First-principles data

Q: What does OFR2 give for rhombohedral CoNiSi₂Ti₂ (space group R3m)?
A: The density of states within about 0.2 eV of the Fermi level is 0.633 states/eV per atom.

Q: What does PBEsol+DMFT give for tetragonal NiSc₃Zn₂ (space group P4/mmm)?
A: The largest lasting moment of a d shell in the paramagnet is 0.062 μB, the largest instantaneous moment of a d shell is 1.019 μB and the mass enhancement of the quasiparticles is 1.042.

Task: estimate the AM05 result for Co2PtPd (space group P4/mmm) (+1% uniaxial strain along [001]).
Answer: density of states within about 0.2 eV of the Fermi level 1.189 states/eV per atom, spin polarisation near the Fermi level -71.31 % and largest spin moment on one atom 1.891 μB

Q: What does r2SCAN meta-GGA give for MgSc3O (space group Pm-3m)?
A: The lattice constant a is 4.487 Å, the density is 3.220 g/cm³, the mean distance to the nearest neighbour is 2.429 Å and the shortest distance from Sc to another atom is 2.244 Å.

Q: What does r2SCAN meta-GGA give for tetragonal CuOPTh (space group P4/nmm)?
A: The volume is 15.7 Å³/atom.

Q: What does r2SCAN+SOC give for cubic AsRhTh (space group F4̄3m) (cell parameters taken from ThRhSb) (remark: doubtful: the gap is so narrow that the bands may be inverted)?
A: The hole mass (harmonic mean over directions) is 0.143 m_e.

Q: What does AM05 give for tetragonal Fe₅Ga (space group P4/mmm) (cell parameters taken from Fe₅Si)?
A: The net magnetic moment is 1.90 μB/atom.

Task: estimate the r2SCAN meta-GGA result for Ba2Li3Se2Te2 (space group I4/mmm).
Answer: formation energy -1.44 eV/atom

Task: estimate the HISS result for rhombohedral Ag₂BaSi (space group R3m).
Answer: volume 26.3 Å³/atom

Task: estimate the rVV10 result for triclinic C₆H₈N₁₀O₁₀ (space group P1̄) (under biaxial strain of -0.8% in the (010) plane).
Answer: volume 9.9 Å³/atom
In experiments on unstrained C6H8N10O10 (P-1), the volume is 10.11 Å³/atom (173 K, diffraction).

Task: estimate the r2SCAN meta-GGA result for tetragonal Co₈Ir (space group I4/mmm).
Answer: formation energy -0.01 eV/atom

Task: estimate the HSE06 hybrid DFT result for monoclinic Ag₄C₄N₄STe₃ (space group Pm) (under biaxial strain of +1.5% in the (001) plane).
Answer: calculated smallest direct gap 2.638 eV and median energy of the optical transitions 6.383 eV

Q: What does MS-B86bl give for rhombohedral Al₆BP₆Sb (space group R3m)?
A: The density of states within about 0.4 eV of the Fermi level is 0.088 states/eV per atom.

Task: estimate the r2SCAN meta-GGA result for orthorhombic Co₂Rh₃ (space group Cmmm) (remark: doubtful).
Answer: shear modulus (Hill average) 108.5 GPa, Young's modulus (Hill average) 280.5 GPa, Poisson's ratio (Hill average) 0.293, longitudinal speed of sound in a polycrystal 5.811 km/s, transverse speed of sound in a polycrystal 3.144 km/s and elastic Debye temperature 445.3 K

Task: estimate the DFT (PBEsol) result for K2BrI (space group P4/mmm).
Answer: elastic constant C13 4.00 GPa, elastic constant C33 33.41 GPa, elastic constant C44 4.03 GPa, Poisson's ratio (Hill average) 0.282, longitudinal speed of sound in a polycrystal 2.768 km/s and transverse speed of sound in a polycrystal 1.525 km/s

Task: estimate the DFT (PBEsol) result for hexagonal AgCuSe (space group P6₃/mmc).
Answer: volume 17.0 Å³/atom
Experiment gives AgCuSe (Pmmn) a volume of 17.57 Å³/atom (diffraction).